[PBE] KScSn2O6 [Amm2]: calculated direct band gap = 1.690 eV
[HSE06@PBE] Li2TaSbO6 [R3], at 3 GPa: calculated direct band gap = 5.238 eV
[HSE06@PBE] Rb2AgTaS4 [Fddd]: calculated direct band gap = 3.715 eV
[PBEsol] ordered Sn0.2Si0.8C [R3m], -1.6% [1-100] uniaxial strain: calculated direct band gap = 2.230 eV
[GW (G0W0 from LDA)] β-CuCl, ε_biax = -0.5% in the (0001) plane: calculated direct band gap = 1.567 eV; vs measured: unstrained CuCl (F-43m): band gap = 3.4 eV (direct)
[HSE06@PBE] SnHf3O8 [Immm], constrained to the SnGe3O8 lattice: calculated direct band gap = 5.656 eV
[GFN1-xTB (tight binding)] 14H-SiC: calculated direct band gap = 2.895 eV; vs measured: SiC (cubic, F-43m): smallest direct gap = 6.0 eV (300 K)
[PBE] ordered Hf0.25Zr0.75Se2 [P1]: calculated direct band gap = 0.745 eV
[PBE0@PBE] Ba2YInSe5 [Cmc2_1], ε_biax = +3% in the (001) plane: calculated direct band gap = 2.490 eV; vs measured: unstrained Ba2YInSe5 (Cmc21): band gap = 2.31 eV (powder, diffuse reflectance)
[GLLB-SC] Zn3S2Te [P3m1], ε_biax = +2% in the (0001) plane: calculated direct band gap = 1.106 eV
[GW (G0W0 from PBE)] H2Sb2HfO6 [P-3m1], at 6 GPa: calculated direct band gap = 4.238 eV
[GLLB-SC] K2PdCl4 [P4/mmm], +3.6% biaxial strain in the (100) plane: calculated direct band gap = 3.138 eV; vs measured: unstrained K2PdCl4 (P4/mmm): optical gap = 1.83 eV (single crystal, 8 K, optical absorption)
[r²SCAN] BaSrZr2O6 [P4/mmm], ε_biax = +2.4% in the (001) plane: calculated direct band gap = 3.888 eV
[B3LYP] SrFI [P4/nmm]: calculated direct band gap = 5.943 eV
[LDA] InTe [P-6m2] (remark: doubtful: the gap is so narrow that the bands may be crossed or inverted): calculated direct band gap = 0.038 eV; vs measured: InTe (tetragonal TlSe-type, I4/mcm): band gap = 0.4 eV (77 K, scanning tunnelling spectroscopy)
[LAK] MnSiN2 [Pna21], +0.5% biaxial strain in the (010) plane: calculated direct band gap = 3.100 eV
[r²SCAN] BiNbO4 [Cmmm], at a pressure of 16 GPa: calculated direct band gap = 1.313 eV; vs measured: BiNbO4 (P-1) at ambient pressure: band gap = 3.36 eV (powder, diffuse reflectance)
[HSE06@PBE] CdInAlO4 [Imma]: calculated direct band gap = 2.869 eV
[HSE06@PBE] ordered GeSe0.25Te0.75 [C2/m]: calculated direct band gap = 0.580 eV
[GW (G0W0 from PBE)] MgO [Fm-3m]: calculated direct band gap = 6.899 eV; vs measured: band gap = 7.8 eV (rock-salt, approximate)
[HSE06@PBE] Li8PtO6 [R-3], at a pressure of 2.5 GPa: calculated direct band gap = 4.038 eV
[PBEsol+D3(BJ)] InAlPAs [Pmm2], [100], [001] shear strain component = +3%: calculated direct band gap = 1.130 eV
[PBE] ordered AlP0.5As0.5 [R3m]: calculated direct band gap = 2.226 eV
[HSE06@PBE] Li5SbO5 [C2/m], +1.5% [001] uniaxial strain: calculated direct band gap = 5.072 eV
[mBJ] PbHgSSe [R3m], at 4 GPa: calculated direct band gap = 1.329 eV
[PBE] AgBiCrMoO8 [I-4], ε_biax = -1% in the (110) plane: calculated direct band gap = 1.498 eV
[rSCAN] VReS2Se2, 2D sheet: calculated direct band gap = 1.387 eV
[LDA (VWN)] YLuO3 [P-3m1], ε_biax = +1% in the (0001) plane: calculated direct band gap = 4.166 eV
[PBE0] SnGe [P63mc]: calculated direct band gap = 0.275 eV
[PBE0@PBE] ordered Ge0.5Si0.5O2 [C2], at a pressure of 3 GPa: calculated direct band gap = 7.142 eV
[PBEsol] PbFCl-type ZrOS, ε_biax = -3.6% in the (110) plane: calculated direct band gap = 0.470 eV
[GW (G0W0 from PBE)] ScTaO4 [P-4m2]: calculated direct band gap = 4.218 eV